crystal & space group & method & result & lab value \\
\hline
2H-YCuO$_{2}$ & - & r2SCAN & magnitude of the exchange splitting of the conduction band edge 0.00 eV; CB to CB+1 separation ΔE at the CBM k-point 0.79 eV; closest approach in energy of the top valence band to the next lower band around the VBM 0.00 eV; smallest principal effective mass of holes 2.62 m0; m$_{h}$* along the heaviest direction 11.94 m0; abs(E$_{v}$↑ − E$_{v}$↓) 0.00 eV & - \\
Mn$_{2}$FeH$_{6}$ & Fm$\bar{3}$m & r2SCAN & mean atomic volume 6.8 Å³ per atom & - \\
Ta$_{2}$N$_{3}$ & P$\bar{4}$m2 & r2SCAN & compression modulus 357 GPa & Ta2N3 (Pnma): bulk modulus = 319 GPa (powder, experimental bulk modulus from cited work) \\
IrTaO5 & Cc & r2SCAN & shear modulus μ 86 GPa; Young's modulus 216 GPa & - \\